DFT results

At the optB86b-vdW level, Hg2CdTeSSe (space group P21) (remark: doubtful: it includes the strain energy of another functional's geometry) shows a formation energy per atom of -0.25 eV per atom. At the LAK level, PbHg4Se2Te3 (space group R3m) (remark: doubtful: it includes the strain energy of another functional's geometry) shows a formation energy per atom of -0.06 eV per atom. According to vdW-DF2, Ba3Sc2S6 (space group I4/mmm) has a formation energy per atom of -2.45 eV per atom. At the r2SCAN level, Mg<sub>2</sub>Hg<sub>2</sub>ZnS<sub>5</sub> (magnesium mercury zinc sulfide) (space group Cm) shows a formation energy per atom of -0.95 eV per atom. According to GAM, Hf<sub>2</sub>CO (space group P4/nmm) has a formation energy per atom of -1.03 eV per atom. According to revTPSS, V<sub>3</sub>Mo<sub>2</sub>Pd intermetallic (space group P4/mmm) (remark: doubtful: it includes the strain energy of another functional's geometry) has a formation energy per atom of -0.10 eV per atom. According to MS-PBEl, MgYLa<sub>2</sub>O (magnesium yttrium lanthanum oxide) (space group P4/mmm) has a formation energy per atom of -1.19 eV per atom. According to r2SCAN+D3(BJ), MgGeTeO<sub>6</sub> (space group P312) (remark: doubtful: it includes the strain energy of another functional's geometry) has a formation energy per atom of -1.89 eV per atom. At the MACE-MPA-0 (machine-learned potential) level, HfNb<sub>2</sub>Mn intermetallic (space group Immm) shows a formation energy per atom of -0.09 eV per atom. At the r2SCAN level, Zr<sub>5</sub>VN<sub>6</sub> (zirconium vanadium nitride) (space group P-3m1) (remark: not the ground state; doubtful) shows a formation energy per atom of -1.77 eV per atom. According to PET-OMAD-S (machine-learned potential), Sc2Hf3N4 (space group P-3m1) has a formation energy per atom of -1.87 eV per atom. According to PBEsol, CdSnSeO<sub>6</sub> (space group P312) has a formation energy per atom of -1.12 eV per atom. According to PBEsol, SrAuBi (space group P-6m2) has a formation energy per atom of -0.69 eV per atom. At the r2SCAN level, Zr2CSi (space group P63/mmc) shows a formation energy per atom of -0.87 eV per atom. According to RPA@PBEsol, IrPt intermetallic (space group Pm-3m) (remark: doubtful: it includes the strain energy of another functional's geometry) has a formation energy per atom of 0.40 eV per atom. At the HSE06 level, Zr<sub>4</sub>CoPd intermetallic (space group P4/mmm) (remark: doubtful) shows a formation energy per atom of -0.44 eV per atom. According to MACE-MPA-0 (machine-learned potential), La<sub>3</sub>YSb<sub>4</sub> (lanthanum yttrium antimonide) (space group Cmmm) has a formation energy per atom of -1.24 eV per atom. At the PET-OMAD-S (machine-learned potential) level, In3AlP2As2 (space group Cmm2) shows a formation energy per atom of -0.26 eV per atom. According to RPA@r2SCAN, CsBrCl<sub>2</sub> (space group R-3m) (remark: doubtful: it includes the strain energy of another functional's geometry) has a formation energy per atom of -1.30 eV per atom. At the r2SCAN+SOC level, CaCd<sub>2</sub>As<sub>2</sub> (calcium cadmium arsenide) (space group I4/mmm) (remark: doubtful: it includes the strain energy of another functional's geometry) shows a formation energy per atom of -0.53 eV per atom. According to r2SCAN+D3(BJ), Pb<sub>2</sub>NH (space group P-3m1) has a formation energy per atom of 0.49 eV per atom. Experimentally, LiNbO3 (R3c) has a formation enthalpy of -1342 kJ/mol, or -2.782 eV/atom (rhombohedral, powder, 298 K, oxide melt solution calorimetry with thermochemical cycle). At the BLYP level, ferroelectric LiNbO<sub>3</sub> (remark: doubtful: it includes the strain energy of another functional's geometry) shows a formation energy per atom of -2.64 eV per atom. At the r2SCAN level, Sr<sub>2</sub>CdO<sub>3</sub> (strontium cadmium oxide) (space group Immm) shows a formation energy per atom of -2.42 eV per atom. At the MACE-MPA-0 (machine-learned potential) level, FeIr2Cd3 (space group P4/mmm) (remark: not the ground state) shows a formation energy per atom of 0.36 eV per atom. According to MS1, K<sub>3</sub>MgZnBiO<sub>6</sub> (space group C2) (remark: doubtful: it includes the strain energy of another functional's geometry) has a formation energy per atom of -1.56 eV per atom. At the r2SCAN level, Ni<sub>2</sub>Cu<sub>3</sub>Al<sub>3</sub> intermetallic (space group P-62m) shows a formation energy per atom of -0.36 eV per atom. At the r2SCAN+rVV10 level, Sc<sub>3</sub>NiAu<sub>2</sub> intermetallic (space group P4/mmm) shows a formation energy per atom of -0.72 eV per atom. At the r2SCAN-L level, ZrGe (space group Fm-3m) shows a formation energy per atom of -0.79 eV per atom. According to PBEsol, LaYRhGe (lanthanum yttrium rhodium germanide) (space group Amm2) has a formation energy per atom of -0.82 eV per atom. According to PET-MAD-S 1.6 (machine-learned potential), NaLi<sub>3</sub>Sr<sub>2</sub>S<sub>4</sub> (sodium lithium strontium sulfide) (space group Cm) has a formation energy per atom of -1.85 eV per atom. At the TM level, Ta2NbAsP2 (space group Amm2) shows a formation energy per atom of -0.92 eV per atom. According to PET-MAD-S 1.6 (machine-learned potential), In<sub>5</sub>AlAs<sub>3</sub>Sb<sub>3</sub> (space group P3m1) has a formation energy per atom of -0.30 eV per atom.